Task: estimate the PBE result for Cu (Fm-3m) (+2.25% biaxial strain in the (001) plane).
Answer: volume 12.1 Å³/atom
As measured, unstrained Cu (Fm-3m) has a volume of 11.50 Å³/atom (diffraction).

Q: What does PET-OMAD-S+D3(BJ) (machine-learned potential) give for tetragonal B2AsSb (P-4m2) (under biaxial strain of -1.5% in the (001) plane)?
A: The volume is 14.9 Å³/atom.

Q: What does r2SCAN give for tetragonal LiTi2 (I4/mmm)?
A: The volume is 18.5 Å³/atom.

Task: estimate the PBEsol result for tetragonal W2TaTi (P4mm).
Answer: volume 16.2 Å³/atom

Task: estimate the PBEsol result for delafossite silver indium oxide (R-3m) (under biaxial strain of -1% in the (0001) plane).
Answer: volume 14.4 Å³/atom
Experimentally, unstrained AgInO2 (R-3m) has a volume of 14.63 Å³/atom (diffraction).

Task: estimate the PET-OMat-S (machine-learned potential) result for trigonal Cd2CaP2 (P-3m1).
Answer: volume 22.8 Å³/atom
As measured, it has a volume of 22.28 Å³/atom (diffraction).

Q: What does LAK give for hcp magnesium (P6_3/mmc) (under 2 GPa)?
A: The volume is 21.3 Å³/atom.
Experimentally, Mg (P63/mmc) at ambient pressure has a volume of 23.79 Å³/atom (diffraction).

Task: estimate the SevenNet-l3i5 (machine-learned potential) result for ZrGa3 (I4/mmm).
Answer: volume 17.7 Å³/atom
As measured, ZrGa3 (I4/mmm) has a volume of 17.21 Å³/atom (diffraction).

Q: What does optB86b-vdW give for rhombohedral GaScN2 (R-3m)?
A: The volume is 10.4 Å³/atom.

Task: estimate the PBE result for tetragonal Rb2IBr (P4/mmm).
Answer: volume 48.2 Å³/atom

Task: estimate the r2SCAN result for LaCo2B2 (I4/mmm) (+2% uniaxial strain along [001]).
Answer: volume 13.3 Å³/atom

Task: estimate the GFN1-xTB (tight binding) result for rhombohedral Al2PAs (R-3m).
Answer: volume 16.8 Å³/atom

Task: estimate the LDA result for cubic CdAg2Zr (Fm-3m).
Answer: volume 17.8 Å³/atom

Q: What does vdW-DF-C09 give for hexagonal SnAuLa (P6_3mc)?
A: The volume is 25.4 Å³/atom.

Task: estimate the LDA result for OsO2 (P42/mnm).
Answer: volume 10.3 Å³/atom
Measurements on OsO2 (P42/mnm) find a volume of 10.75 Å³/atom (diffraction).

Q: What does r2SCAN give for hexagonal SnZnY (P6_3/mmc)?
A: The volume is 22.5 Å³/atom.